DFT results

According to r2SCAN, Hf4SnBN4 [I4/m] has a cell volume per atom of 12.4 A^3/atom.

According to MS2, Zr4RuCo [#97] has a cell volume per atom of 19.1 A^3/atom.

At the r2SCAN level, Ag2HgGeSe4 [Pmn21] shows a cell volume per atom of 26.6 A^3/atom.

At the PBEsol level, Cs2Al2Se3S [#6] shows a cell volume per atom of 36.1 A^3/atom.

According to BEEF-vdW, LuCuO2 [#194] has a cell volume per atom of 15.2 A^3/atom.

At the r2SCAN level, ScNb3Co8 [#160] shows a cell volume per atom of 12.5 A^3/atom.

Experimentally, ZrB12 (Fm-3m) has a volume of 7.81 Å³/atom (140 K, diffraction). At the LDA level, ZrB12 [Fm-3m] shows a cell volume per atom of 7.5 A^3/atom.

According to MACE-MPA-0 (machine-learned potential), PuIr3B2 [#191] ((0001) biaxial strain, ε = +1.6%) has a cell volume per atom of 13.8 A^3/atom.

According to r2SCAN, AuCu2GeTe4 [#1] has a cell volume per atom of 27.4 A^3/atom.

At the r2SCAN level, HfGe [#71] shows a cell volume per atom of 19.0 A^3/atom.

According to MACE-MPA-0 (machine-learned potential), CdZn2Te3 [#156] has a cell volume per atom of 32.1 A^3/atom.

At the PBEsol level, Sr3Al2In4 [#12] shows a cell volume per atom of 28.0 A^3/atom.

When Nd2CuO4 (I4/mmm) is measured, the volume is 13.57 Å³/atom (293 K, diffraction). At the PBEsol level, Nd2CuO4 [#139] shows a cell volume per atom of 12.7 A^3/atom.

According to SevenNet-0 (machine-learned potential), CuAlGaTe4 [P222] has a cell volume per atom of 30.4 A^3/atom.

At the HISS level, Cd4MgSTe4 [#160] shows a cell volume per atom of 32.4 A^3/atom.

At the CHGNet 0.3.0 (machine-learned potential) level, Ca2Rh3Pt [#166] (under 2.5 GPa pressure) shows a cell volume per atom of 18.2 A^3/atom.